Computed values

We ran hybrid DFT (HSE06) on a (101̄0) slab of trigonal Al5 Ga1 N6 in P31m (9.4 Å film) and found that its computed band gap is 4.1 eV.
We ran DFT (PBE) on the (111) surface of CaF2 in Fm-3m (6.2 Å film) and found that its electron affinity is 0.6 eV.
When rhombohedral Cd1 O6 Ti2 Zn1 in R3 is calculated with DFT (PBEsol), the formation energy is -2.4 eV per atom.
We ran DFT (PBEsol) on a (010) slab of monoclinic ordered Mg₀.₂₅Zn₀.₇₅O in Cm (4.9 Å film) and found that its electron affinity is 4.0 eV.
When a (0001) slab of hexagonal Al3 Lu1 in P6₃/mmc (4.6 Å film) is calculated with BLYP (remark: doubtful: it includes the strain energy of another functional's geometry), the surface energy is 0.8 J/m².
When a (010) slab of orthorhombic Cu1 Na2 O2 in Immm (6.8 Å film) is calculated with DFT (PBE), the surface energy is 0.6 J/m².
When orthorhombic Ca2 Cu1 O3 in Immm is calculated with MACE-MPA-0 (machine-learned potential), the volume is 13 Å³ per atom. As measured, Ca2 Cu1 O3 (Immm) has a volume of 12.56 Å³/atom (diffraction).
We ran DFT (PBEsol) on a (100) slab of tetragonal C1 O2 Ti2 in I4̄m2 (8.2 Å film) and found that its ionization potential is 4.1 eV.
We ran DFT (r2SCAN) on a (100) slab of tetragonal Ca2 Cl2 Cu1 O2 in I4/mmm (5.7 Å film) and found that its density of states within about 0.2 eV of the Fermi level is 0.248 states/eV per atom.
When a neutral Mg monovacancy in rhombohedral Mg1 Ni1 O2 in R3̄m (28-atom cell) is calculated with DFT (PBE), the net spin moment of the cell is 12 μB and the largest spin moment on one atom is 1.527 μB.
We ran DFT (PBEsol) on a (112̄0) slab of trigonal ordered Ga₀.₅Al₀.₅As in P3m1 (6.1 Å film) (remark: doubtful: it includes the strain energy of another functional's geometry) and found that its surface energy is 0.7 J/m².
We ran DFT (PBEsol) on a neutral Si monovacancy in monoclinic Mg1 O3 Si1 in C2/m (30-atom cell, from the pure elements) and found that its formation energy is 10.9 eV.
When orthorhombic Ba1 O6 Sr1 Ti2 in Imm2 is calculated with B3LYP, the computed band gap is 3.9 eV. In experiments on Ba0.5Sr0.5TiO3 (alloy, Pm-3m), the optical gap is 3.96 eV (film).
When MnVSi2 in P21 is calculated with DFT (PBEsol), the shortest distance between two atoms is 2.253 Å.
We ran DFT (PBE) on Ga substituting for Sn (site 1 of 2) in Ag2CuSn in Pmm2 (12.5% Ga) and found that its density of states within about 0.4 eV of the Fermi level is 0.277 states/eV per atom.
We ran PET-OMat-S (machine-learned potential) on the (010) surface of Ca2SnGe in Amm2 (9.4 Å film) and found that its surface energy is 0.7 J/m².
When orthorhombic Al3 As2 Sb1 in Cmc2₁ is calculated with DFT (PBE), the formation energy is -0.4 eV per atom.
When a freestanding sheet of rhombohedral Sb2 Se1 Te2 in R3m (2 layers) is calculated with PBE+D3(BJ), the mean distance to the nearest neighbour is 2.946 Å, the height between the outermost atoms is 17.04 Å and the mean spacing of the layers is 9.784 Å.
We ran PBE+D3(BJ) on monoclinic P1 Te2 Ti1 Zr1 in C2/m and found that its computed band gap is 0.0 eV.
When a (001) slab of rutile VO₂ (4.2 Å film) is calculated with DFT (PBEsol), the work function is 4.8 eV. Experimentally, VO2 (P21/c) has a work function of 4.81 eV.
We ran DFT (r2SCAN) on a (111) slab of bcc Cr (4.9 Å film) and found that its work function is 4.2 eV. Measurements on Cr (α, bcc, Im-3m) find a work function of 4.5 eV.
When a neutral Se-on-Mo antisite defect in a sheet of Mo1 Se2 (36-atom cell) is calculated with hybrid DFT (HSE06), the electron affinity is 4.6 eV.
We ran DFT (PBE) on a (111) slab of cubic Al3 Zn1 in Pm3̄m (13.9 Å film) and found that its mean distance to the nearest neighbour is 2.828 Å, its distance between the film's outermost nuclei is 11.76 Å and its shortest distance between two atoms is 2.818 Å.
When a neutral Te-on-Mo antisite defect in trigonal Mo1 S3 Te1 Zr1 in P3m1 (24-atom cell) is calculated with DFT (LDA) (remark: doubtful: the average over energy may be far from the value at the Fermi level itself, and can even change the other way), the density of states within about 0.4 eV of the Fermi level is 0.567 states/eV per atom.